{"formula": "copper (Cu)", "xc": "DFT-PBEsol", "V/N [Å3/atom]": 11.5, "expt.": "volume = 11.81 Å³/atom (diffraction)"}
{"formula": "MgZnO2", "sg": "P4/mmm", "case": "-2.25% biaxial strain in the (100) plane", "xc": "DFT-PBE", "V/N [Å3/atom]": 9.6}
{"formula": "SiPN3", "sg": "Amm2, #38", "xc": "DFT-r2SCAN", "V/N [Å3/atom]": 10.8}
{"formula": "θ-Al2O3", "sg": "C2/m", "case": "-3% biaxial strain in the (001) plane", "xc": "rigid-ion Morse (force field)", "V/N [Å3/atom]": 8.6, "expt.": "unstrained Al2O3 (C2/m): volume = 9.37 Å³/atom (diffraction)"}
{"formula": "SrTi2HfO6", "sg": "R32, #155", "case": "at 6 GPa", "xc": "DFT-PBE", "V/N [Å3/atom]": 11.5}
{"formula": "zinc sulfide (ZnS)", "sg": "P63/mmc, #194", "xc": "DFT (LDA)", "V/N [Å3/atom]": 15.5, "expt.": "ZnS (10-layer polytype, P63mc): volume = 19.76 Å³/atom (diffraction)"}
{"formula": "Lu2InGaSe6", "sg": "P-3m1", "xc": "DFT-PBE", "V/N [Å3/atom]": 28.8}
{"formula": "Pb4S2SeTe", "sg": "Cmmm", "case": "-2% uniaxial strain along [010]", "xc": "DFT-PBE", "V/N [Å3/atom]": 29.9}
{"formula": "ordered Sn0.5Ge0.5Se0.5Te0.5", "sg": "Pmc21, #26", "case": "-2% biaxial strain in the (100) plane", "xc": "rev-vdW-DF2", "V/N [Å3/atom]": 27.0}
{"formula": "HfZrNb2O8", "sg": "Pm", "case": "+1.5% uniaxial strain along [001]", "xc": "DFT-PBEsol", "V/N [Å3/atom]": 11.0}
{"formula": "Co3PtSi4", "sg": "R3, #146", "xc": "GFN1-xTB (tight binding)", "V/N [Å3/atom]": 12.6}
{"formula": "In2NP", "sg": "Pmc21", "case": "-2% uniaxial strain along [100]", "xc": "DFT-PBEsol", "V/N [Å3/atom]": 19.8}
{"formula": "Ru2Rh", "sg": "Cmcm, #63", "case": "-2.4% uniaxial strain along [100]", "xc": "DFT-PBEsol", "V/N [Å3/atom]": 13.2}
{"formula": "Fe2Mn", "sg": "I4/mmm, #139", "case": "-1.5% uniaxial strain along [110]", "xc": "MEAM (force field)", "V/N [Å3/atom]": 12.0}
{"formula": "ordered Ta0.375Nb0.625N", "sg": "Pm, #6", "case": "at 8 GPa", "xc": "PET-OMAD-S (machine-learned potential)", "V/N [Å3/atom]": 10.2}
{"formula": "PtCu6", "sg": "R-3m", "case": "at 2.5 GPa", "xc": "PET-OMAD-S (machine-learned potential)", "V/N [Å3/atom]": 11.9}
{"formula": "ZrRu2", "sg": "P63/mmc", "xc": "AM05", "V/N [Å3/atom]": 16.0, "expt.": "volume = 16.23 Å³/atom (diffraction)"}
{"formula": "Ba4VOs2O12", "sg": "R-3m, #166", "xc": "PBE+U", "V/N [Å3/atom]": 13.9}
{"formula": "Ti4C3N", "sg": "R-3m, #166", "xc": "DFT-PBE", "V/N [Å3/atom]": 10.0}
{"formula": "ordered Si0.5Ge0.5", "sg": "Pmma, #51", "xc": "WC", "V/N [Å3/atom]": 21.7}
{"formula": "LaLuF6", "sg": "P2/m, #10", "xc": "LAK", "V/N [Å3/atom]": 15.7}
{"formula": "paraelectric lithium niobate", "case": "-3% biaxial strain in the (0001) plane", "xc": "WC", "V/N [Å3/atom]": 10.3, "expt.": "unstrained LiNbO3 (R-3c): volume = 10.29 Å³/atom (diffraction)"}
{"formula": "Na3BaLuSe4", "sg": "P-43m, #215", "case": "+1% uniaxial strain along [001]", "xc": "DFT-PBEsol", "V/N [Å3/atom]": 32.7}
{"formula": "Na6GeS", "sg": "P-6m2, #187", "case": "at 2 GPa", "xc": "DFT-PBEsol", "V/N [Å3/atom]": 23.2}